compound	symmetry	case	functional	calculated VBM–CBM gap [eV]	expt.
orthorhombic ScPdSi	Pnma	(001)-oriented surface, 14.9 Å film	MS0	0.00	bulk ScPdSi (Pnma): band gap 0 eV (a metal, no gap)
Ir8Co	I4/mmm	(100) surface, 12.1 Å film	PBEsol	0.00	-